Calculations on a (001)-oriented surface of monoclinic MgZn2 [C2/c] (d_slab = 7.2 Å) with LDA yield a D(E) averaged from about 0.2 eV below to about 0.2 eV above E_F of 0.300 states/eV per atom.
With HSE06, we obtain for a neutral tellurium-on-gallium antisite (Te_Ga) (next to 1 In, 1 Se and 2 Te) in a sheet of In6Ga2TeSe7 (calculated in a cell of 32 atoms) an electron affinity of 4.70 eV.
Calculations on a (110)-oriented surface of orthorhombic Sc2CuSe [Cmcm] (d_slab = 10.8 Å) with rVV10 (remark: doubtful: it includes the strain energy of another functional's geometry) yield a surface energy per unit area of 1.38 J/m2.
Calculations on cubic Fr2NaAsBr6 [Fm-3m] with r2SCAN+D3(BJ)+SOC yield a harmonic average of the effective mass of holes over crystal directions of 2.178 m0.
Calculations on a (010)-oriented surface of triclinic Ag4Al5 [P-1] (d_slab = 8.5 Å) with HSE06 (remark: doubtful: it includes the strain energy of another functional's geometry) yield a surface energy per unit area of 0.85 J/m2.
Calculations on a nanosheet of orthorhombic ordered GeS0.5Se0.5 [Pmc21] (3L) with SCAN yield a computed band gap E_g of 1.10 eV. Experimentally, bulk GeS0.5Se0.5 (alloy, Pnma) has a band gap of 1.38 eV (polarised absorption and photoreflectance).
Calculations on a gold substitutional on mercury (Au_Hg) (next to 2 Se and 2 Te) in orthorhombic Hg3SeTe2 [Imm2] (site fraction 1/15) with HSE06 (remark: doubtful: it includes the strain energy of another functional's geometry) yield a substitution energy E_sub of 1.12 eV.
Calculations on a (100)-oriented surface of rutile-type silicon dioxide (d_slab = 4.2 Å) with HSE06@PBE yield an ionization energy of 10.24 eV. As measured, SiO2 (amorphous) has an ionisation energy of 9.4 eV.
With HSE06, we obtain for an aluminum substitutional on indium (Al_In) (site 4 of 5) in monoclinic In7GaP6Sb2 [Cm] (site fraction 1/14) a computed width of the largest electronic gap close to E_F of 1.058 eV and a computed energy gap between occupied and unoccupied states of 1.058 eV.
With r2SCAN, we obtain for C15 NbCo2 [Fd-3m] a lattice parameter a of 6.674 angstrom, a D_calc of 9.417 g/cc, a mean NN distance of 2.496 angstrom and a mean bond length at the Nb site for 16-fold coordination of 2.798 angstrom. In the lab, NbCo2 (Fd-3m) shows a = 6.758 Å (C15 Cu2Mg type).
Calculations on a hafnium substitutional on zirconium (Hf_Zr) in monoclinic Tl2PbZrSe4 [C2/c] (site fraction 1/4) with HSE06 (remark: doubtful: it includes the strain energy of another functional's geometry) yield a substitution energy E_sub of 0.11 eV.
With PBEsol, we obtain for a (10-10)-oriented surface of hexagonal TaWCo4 [P63mc] (d_slab = 12.1 Å) a D(E) averaged from about 0.2 eV below to about 0.2 eV above E_F of 1.412 states/eV per atom.
With LDA, we obtain for a nanosheet of monoclinic VPt3S2Se6 [Pm] (2L) a D(E) averaged from about 0.2 eV below to about 0.2 eV above E_F of 0.309 states/eV per atom, a spin polarization near E_F of 65.68 % and a maximum spin magnetic moment on a single atom of 1.118 μ_B.
Calculations on a neutral O vacancy (site 2 of 6) in SrTaNO2 [Pm] (30-atom cell, from the pure elements) with MS1 (remark: doubtful: it includes the strain energy of another functional's geometry) yield a defect formation energy of 6.06 eV.
With MACE-MPA-0 (machine-learned potential), we obtain for a neutral strontium-on-antimony antisite (Sr_Sb) in hexagonal SrPdSb [P63/mmc] (24-atom supercell, referenced to the pure elements) a defect formation energy of 2.17 eV.
With r2SCAN, we obtain for a (110)-cut slab of calcium tin oxide (thickness: approx. 12 Å, indexing: ordered cell) an ionization energy of 5.83 eV.
Calculations on monoclinic Nb5V [C2/m] with PET-MAD-S 1.6 (machine-learned potential) yield a heat of formation of 0.02 eV atom⁻¹.
Calculations on the neutral oxygen vacancy (V_O) (site 3 of 5) in orthorhombic SrPb3Ti4O12 [Amm2] (calculated in a cell of 40 atoms) with OFR2 yield a computed width of the largest electronic gap close to E_F of 1.539 eV and a computed energy gap between occupied and unoccupied states of 0.406 eV.
With PBEsol, we obtain for a (11-20)-oriented surface of rhombohedral SnGe4Se4Te [R3m] (d_slab = 8.0 Å) a surface energy per unit area of 0.31 J/m2.
Calculations on a (100)-oriented surface of tetragonal Ti6CoCu [I4/mmm] (d_slab = 4.2 Å) with LDA yield a computed band gap E_g of 0.00 eV.
Calculations on neutral hydrogen at an interstitial site (H_i) in tetragonal Pd9Cu2Zn [P4/mmm] (calculated in a cell of 48 atoms) with r2SCAN yield a D(E) averaged from about 0.4 eV below to about 0.4 eV above E_F of 0.837 states/eV per atom.
With SG4, we obtain for a lanthanum substitutional on calcium (La_Ca) in hexagonal Ca2Mg3Ir [P63/mmc] (site fraction 1/12) a D(E) averaged from about 0.4 eV below to about 0.4 eV above E_F of 0.606 states/eV per atom.
With PBEsol, we obtain for La2O3 [R-3] a computed width of the largest electronic gap close to E_F of 3.545 eV and a computed energy gap between occupied and unoccupied states of 3.545 eV. In experiments on La2O3 (hexagonal, P-3m1), the band gap is 5.8 eV.
With HSE06, we obtain for a neutral selenium-on-tellurium antisite (Se_Te) in a sheet of ordered MoSe1.5Te0.5 (calculated in a cell of 36 atoms) (remark: doubtful) an ionization energy of 5.80 eV.
Calculations on monoclinic Co2Ru4Ni6Cu3 [C2/m] with PBEsol+DMFT yield a largest lasting magnetic moment of any d shell in the paramagnetic regime of 0.470 μ_B, a maximum instantaneous local moment of a d shell of 1.553 μ_B and a QP mass enhancement of 1.669.
Calculations on a (10-10)-oriented surface of hexagonal Zr3Rh2NiGa3 [P-62m] (d_slab = 6.2 Å) with PBEsol yield a computed band gap E_g of 0.00 eV.
With r2SCAN, we obtain for a sodium substitutional on barium (Na_Ba) (site 2 of 2) in orthorhombic barium titanium oxide [C2221] (site fraction 1/6) a lattice parameter a of 5.736 angstrom, a cell length b of 9.876 angstrom, a lattice parameter c of 14.05 angstrom, a mean distance between the dopant and its 12 nearest neighbours of 2.911 angstrom and a volume change per atom of -0.368 %.
With mTASK, we obtain for monoclinic LaPbO2Cl [P21/m] an electron band mass of 1.05 m0.
With PET-MAD-S 1.6 (machine-learned potential), we obtain for rhombohedral Ni2CuSn4 [R-3m] a volume per atom of 18.7 A^3/atom.
Calculations on neutral nitrogen at an interstitial site (N_i) in tetragonal TaPt9Ga2 [P4/mmm] (24-atom supercell, referenced to the pure elements) with PBEsol yield a defect formation energy of 3.37 eV.
Calculations on rhombohedral CuGeAsS [R3m] with SevenNet-0 (machine-learned potential) yield a B_0 of 57 GPa.
Calculations on Au2CuAgS8 [P2] with HSE06 yield a median ħω of optical transitions of 3.732 eV and a ΔH_mix relative to AuAgS4 (P2/c) and AuCuS4 (P2/c) of 13.16 meV/atom.